First-principles data

[MACE-MPA-0 (machine-learned potential)] ordered SnS0.25Te1.75 (#156) (remark: doubtful: it includes the strain energy of another functional's geometry): formation enthalpy = -0.06 eV per atom
[DFT (PBEsol)] Sr2Bi (#139): lattice parameter along the a axis = 5.039 Å, length of lattice vector c = 17.90 Å, D_calc = 5.614 g/cm^3, mean NN distance = 3.402 Å; vs expt.: a = 5.01, c = 17.68 Å (diffraction), density = 5.75 g/cm³ (La2Sb type, X-ray diffraction)